Calculated properties

NiFe (Pmmn, No. 59), ε_biax = +1% in the (001) plane; DFT (PBEsol); density of states within about 0.2 eV of the Fermi level: 0.895 states/eV per atom; mean Fermi velocity: 2.822 10⁵ m/s; spin polarisation near the Fermi level: -56.66 %; largest spin moment on one atom: 2.516 μB; energy relative to the unstrained cell: 2.348 meV/atom; mean in-plane stress, positive in tension: 3.593 GPa [experimental value: unstrained NiFe (alloy, Fm-3m): ordered moment = 2.6 μB (for Fe, neutron diffuse scattering)]
ZrTi₂O (Cmmm, No. 65); DFT (PBE); density of states within about 0.2 eV of the Fermi level: 0.719 states/eV per atom
Pt4AgZnIn2 (P4/mmm); DFT (LDA); density of states within about 0.2 eV of the Fermi level: 0.227 states/eV per atom
CeCo₂Ge₂ (I4/mmm, No. 139); DFT (PBEsol) (remark: doubtful); density of states within about 0.2 eV of the Fermi level: 1.487 states/eV per atom; spin polarisation near the Fermi level: 28.23 %
Ti₂NbCN₂ (P3̄m1, No. 164), ε_biax = -4.5% in the (0001) plane; DFT (PBEsol) (remark: doubtful: the k-mesh, or the interpolation on it, may be too coarse); density of states within about 0.2 eV of the Fermi level: 0.367 states/eV per atom
NiSi (Pmmn), -2.25% uniaxial strain along [100], other dimensions held; DFT (LDA); density of states within about 0.2 eV of the Fermi level: 0.255 states/eV per atom; mean Fermi velocity: 5.986 10⁵ m/s; energy relative to the unstrained cell: 4.236 meV/atom; uniaxial stress, positive in tension: -5.454 GPa
Gd3InN (Pm-3m); DFT (PBE) (remark: doubtful); density of states within about 0.2 eV of the Fermi level: 0.600 states/eV per atom; spin polarisation near the Fermi level: -31.12 %
NiPS₃ (C2/m, No. 12), uniaxial strain ∥ [100]: +3%; vdW-DF-cx (remark: not the ground state); density of states within about 0.2 eV of the Fermi level: 0.623 states/eV per atom; spin polarisation near the Fermi level: 4.71 %; largest spin moment on one atom: 0.849 μB [experimental value: unstrained NiPS3 (C2/m): ordered moment = 1.05 μB (for Ni, by neutron diffraction)]
NdVO₃ (Pm3̄m, No. 221); DFT (PBEsol); density of states within about 0.2 eV of the Fermi level: 1.520 states/eV per atom; spin polarisation near the Fermi level: 73.94 %; largest spin moment on one atom: 3.169 μB
B2 CoAl, uniaxial strain ∥ [001]: +2.25%; DFT (PBEsol); density of states within about 0.2 eV of the Fermi level: 0.427 states/eV per atom; energy relative to the unstrained cell: 3.896 meV/atom; uniaxial stress, positive in tension: 4.320 GPa
alpha′-CoFe; DFT (r2SCAN); density of states within about 0.2 eV of the Fermi level: 0.333 states/eV per atom; mean Fermi velocity: 6.804 10⁵ m/s; spin polarisation near the Fermi level: -20.64 %; largest spin moment on one atom: 3.049 μB [experimental value: ordered moment = 2.9 μB (for Fe, ordered alloy, neutron diffraction and magnetometer)]
Sc₃V₃Tl₂C₂ (P4̄m2, No. 115), ε_biax = +0.5% in the (110) plane; DFT (PBE); density of states within about 0.2 eV of the Fermi level: 0.558 states/eV per atom; spin polarisation near the Fermi level: -3.59 %; largest spin moment on one atom: 1.084 μB; energy relative to the unstrained cell: 0.548 meV/atom; mean in-plane stress, positive in tension: 1.220 GPa
Ta₂CN (P4/nmm, No. 129), ε_biax = +2% in the (100) plane; WC; density of states within about 0.2 eV of the Fermi level: 0.359 states/eV per atom; energy relative to the unstrained cell: 15.97 meV/atom; mean in-plane stress, positive in tension: 11.44 GPa
Li₄NbO₄ (I4/m, No. 87), ε_biax = +1% in the (001) plane; DFT (PBE); density of states within about 0.2 eV of the Fermi level: 0.030 states/eV per atom
MnFe (Pm3̄m, No. 221); DFT (PBEsol); density of states within about 0.2 eV of the Fermi level: 1.137 states/eV per atom; mean Fermi velocity: 3.124 10⁵ m/s; spin polarisation near the Fermi level: 50.54 %; shear modulus (Hill average): 112.4 GPa; Young's modulus (Hill average): 294.4 GPa; elastic constant C11: 336.8 GPa
Co₃Pt₂Ni₃ (P4mm, No. 99); DFT (PBE); density of states within about 0.2 eV of the Fermi level: 1.132 states/eV per atom; spin polarisation near the Fermi level: -59.34 %; largest spin moment on one atom: 1.812 μB